Simulation summary

crystal  symmetry  system  method  remark  result  measured
MgIn5  P-62m  neutral B interstitial, 36-atom cell, In-rich  PET-OMAD-S (machine-learned potential)  -  defect formation energy 1.82 eV  -
hexagonal intermetallic Mg10CdPb  P-62m, no. 189  (10-10) surface plane, thickness t = 4.8 Å  DFT-PBEsol  doubtful  density of states within about 0.2 eV of the Fermi level 0.703 states/eV per atom  -
hexagonal titanium monosulphide  P-6m2, no. 187  (11-20) surface plane, thickness t = 6.4 Å  DFT-PBEsol  -  work function 3.77 eV  -
D022 NbAl3  I4/mmm  (100) surface, 7.6 Å film  PET-OMAD-S (machine-learned potential)  -  surface energy 2.03 J/m2  -
4H-Au  P63/mmc  -  RPBE  -  density of states within about 0.2 eV of the Fermi level 0.289 states/eV per atom; mean Fermi velocity 13.19 10⁵ m/s  -
B20 RhGe  P213  Sb substituting for Ge, 1 in 16  PET-MAD-S 1.6 (machine-learned potential)  -  substitution energy 0.63 eV  -
CuAu-ordered Ga2PAs  -  neutral P_As, 32-atom supercell, elemental reference states  DFT-PBE  -  defect formation energy -0.16 eV  -
cubic aluminium nitride  F-43m, no. 216  neutral N_i, 54 atoms per supercell  DFT-PBE  -  largest shift of a host atom 0.562 Å  -
monoclinic hafnium tantalum molybdenum carbide (HfTa2Mo2C5)  C2/m, no. 12  (110) surface plane, thickness t = 8.9 Å  DFT-PBE  -  density of states within about 0.2 eV of the Fermi level 0.422 states/eV per atom  -
Ge4Si  C2/m  neutral H interstitial, 30-atom cell, Si-rich  DFT-r2SCAN  doubtful: it includes the strain energy of another functional's geometry  defect formation energy 1.70 eV  -
InGa5PAs5  P3m1  neutral Ga vacancy (site 5 of 5), 36-atom cell  DFT-PBEsol  doubtful: the moment doesn't fit the electron count, so bands are partly filled on this k-mesh  net spin moment of the cell 0.625 μB; largest spin moment on one atom 0.057 μB  -
Li2CuO2  Immm  (010) surface, 5.4 Å film  DFT (LDA)  -  work function 3.63 eV  -
SnC  P63mc  neutral C vacancy (site 2 of 3), 36-atom cell, Sn-rich  MACE-MPA-0 (machine-learned potential)  -  defect formation energy 1.30 eV  -
orthorhombic Cd2ZnS2Se  Imm2, no. 44  -  WC  -  computed band gap 1.22 eV  -
tetragonal scandium indium nitride (Sc2InN3)  I4/mmm, no. 139  -  DFT (LDA)  -  volume 11.4 Å³/atom  -
Nb2CN  P-6m2  Sb substituting for Nb, 25% Sb  revTPSS  -  density of states within about 0.4 eV of the Fermi level 0.441 states/eV per atom  -
Ta2BP  -  (11-20)-oriented slab, thickness t ≈ 8 Å (ordered-cell indices), Ga substitution at the outermost B sites  WC  -  work function 4.85 eV  -
ilmenite-type zinc metasilicate  R-3, no. 148  -  DFT-PBEsol  -  density 5.200 g/cm³; mean distance to the nearest neighbour 1.819 Å; lattice constant a 4.765 Å; lattice constant c 13.78 Å; mean distance from Si to its 6 nearest neighbours 1.798 Å  density 5.253 g/cm³ (ilmenite, X-ray density, powder X-ray diffraction), a = 4.746, c = 13.757 Å (ilmenite)
NbW4  R-3m  (0001) surface, 9.3 Å film  DFT-PBE  -  mean distance to the nearest neighbour 2.621 Å; distance between the film's outermost nuclei 7.777 Å; shortest distance between two atoms 2.524 Å  -
trigonal hafnium niobium sulfide (HfNbS4)  P-3m1, no. 164  Ta_Nb, site fraction 1/4  DFT-PBE  -  density of states within about 0.4 eV of the Fermi level 0.336 states/eV per atom  -
β-antimony dioxide  C2/c, no. 15  -  DFT-PBEsol  -  volume 12.9 Å³/atom  volume 12.66 Å³/atom (diffraction)
monoclinic Mo2Se3Te  Cm, no. 8  free-standing 2D crystal, 1 monolayer  HSE06@PBE  -  computed smallest direct gap 1.961 eV  Mo2Se3Te (alloy, P63/mmc): optical gap 1.42 eV (1 layer, photoluminescence peak)
monoclinic titanium vanadium silicide (TiVSi4)  P2_1/m, no. 11  Cr_V, site fraction 1/4  DFT-PBE  -  substitution energy 0.81 eV  -
orthorhombic In3PAsSb  Imm2, no. 44  (010) surface plane, thickness t = 6.6 Å  DFT-r2SCAN  -  electron affinity 4.45 eV  -
orthorhombic caesium chloride  Cmmm, no. 65  S_Cl, 12.5% S doping, -3% biaxial strain in the (110) plane  DFT (LDA)  -  lattice constant a 5.453 Å; lattice constant b 5.766 Å; lattice constant c 3.856 Å; mean distance from the doped site to its 14 nearest neighbours 3.635 Å; change in volume per atom 0.450 %  -
Li2CdPb  Fm-3m  Hg substituting for Cd, 1 in 8  DFT-PBEsol  doubtful: it includes the strain energy of another functional's geometry  substitution energy -0.31 eV  -
corundum-type gallium sesquioxide  -  (0001) surface plane, thickness t = 9.0 Å  SCAN  -  electron affinity 3.67 eV  Ga2O3 (β): electron affinity 4 eV (bulk)
tetragonal lanthanum palladium antimonide (LaPd2Sb2)  P4/nmm, no. 129  -  DFT-PBE  -  lattice constant a 4.697 Å; lattice constant c 10.60 Å; density 8.454 g/cm³; mean distance to the nearest neighbour 2.822 Å; shortest distance between two atoms 2.617 Å  a = 4.568, c = 10.266 Å (polycrystal)
monoclinic Ir2GeSi  P2_1, no. 4  (100) surface plane, thickness t = 4.8 Å  DFT-PBE  -  surface energy 0.94 J/m2  -
monoclinic intermetallic HfTi2  C2/m, no. 12  (100) surface plane, thickness t = 9.7 Å  DFT-r2SCAN  -  density of states within about 0.2 eV of the Fermi level 1.319 states/eV per atom  -
cubic strontium calcium selenide (SrCa3Se4)  Pm-3m, no. 221  -  DFT-PBEsol  -  static permittivity 12.6  -
orthorhombic intermetallic Ta3WMo2  Amm2, no. 38  neutral Ta_Mo (14-fold site), 36-atom supercell, elemental reference states  DFT-r2SCAN  -  defect formation energy -0.05 eV  -